Computed values

Task: estimate the hybrid DFT (HSE06) result for bismuth magnesium sulfide (Bi₄MgS₇) in Cm, monoclinic.
Answer: computed direct band gap 1.79 eV, bandgap calculated with spin–orbit coupling (SOC) 0.93 eV and computed direct band gap with SOC 0.93 eV

Task: estimate the hybrid DFT (HSE06) result for Ho2SiI2 in R-3m (remark: 4f levels left out).
Answer: computed direct band gap 0.83 eV

Q: What does hybrid DFT (HSE06) give for RbNaCu2F6 in P4/mmm?
A: The computed direct band gap is 2.19 eV.

Q: What does hybrid DFT (HSE06) give for potassium europium copper fluoride (KEuCu₂F₈) in I422, tetragonal?
A: The computed direct band gap is 4.07 eV.

Task: estimate the DFT (r2SCAN) result for GeSi7 in P-43m.
Answer: computed direct band gap 0.59 eV

Task: estimate the hybrid DFT (HSE06) result for CuAlTeO₆ in P4₂nm, tetragonal.
Answer: computed direct band gap 2.34 eV and bandgap calculated with spin–orbit coupling (SOC) 2.20 eV

Task: estimate the DFT (r2SCAN) result for NaCaAlSi₂O₇ in P2₁, monoclinic.
Answer: computed direct band gap 5.68 eV

Q: What does hybrid DFT (HSE06) give for Ba₂CoTeO₆ in C2/m, monoclinic?
A: The computed direct band gap is 3.37 eV and the bandgap calculated with spin–orbit coupling (SOC) is 3.37 eV.

Task: estimate the hybrid DFT (HSE06) result for K2NaBiBr6 in P21/c.
Answer: computed direct band gap 4.32 eV, bandgap calculated with spin–orbit coupling (SOC) 3.28 eV and computed direct band gap with SOC 3.30 eV

Task: estimate the GW (G0W0 from r²SCAN) result for Cd₂GeSiAs₄ in I4̄, tetragonal.
Answer: computed direct band gap 1.02 eV, spectral weight of the quasiparticle peak at the VBM 0.76, quasiparticle residue at the bottom of the conduction band 0.77, bandgap calculated with spin–orbit coupling (SOC) 0.98 eV and computed direct band gap with SOC 0.98 eV

Task: estimate the hybrid DFT (HSE06) result for Ag₂Al₂Se₃S in C2, monoclinic.
Answer: computed direct band gap 2.50 eV and bandgap calculated with spin–orbit coupling (SOC) 2.48 eV

Task: estimate the hybrid DFT (HSE06) result for rubidium germanium trichloride in P2₁/m, monoclinic.
Answer: computed direct band gap 4.63 eV and bandgap calculated with spin–orbit coupling (SOC) 4.61 eV
Experimentally, it has an optical gap of 3.9 eV (powder, UV-visible absorption edge).

Task: estimate the hybrid DFT (HSE06) result for cadmium neptunium titanium oxide (CdNpTiO₆) in P3̄1c, trigonal.
Answer: computed direct band gap 3.46 eV

Task: estimate the r²SCAN+rVV10 result for C₁₈H₂₆Lu₂N₂O₂₀ in P1̄, triclinic.
Answer: computed direct band gap 3.72 eV

Task: estimate the hybrid DFT (HSE06) result for BaPbBr₂F₂ in P4mm, tetragonal.
Answer: computed direct band gap 4.39 eV, bandgap calculated with spin–orbit coupling (SOC) 3.81 eV and computed direct band gap with SOC 3.90 eV

Task: estimate the hybrid DFT (HSE06) result for ordered BCl₂I in Pm, monoclinic.
Answer: computed direct band gap 4.25 eV, bandgap calculated with spin–orbit coupling (SOC) 3.83 eV and computed direct band gap with SOC 4.08 eV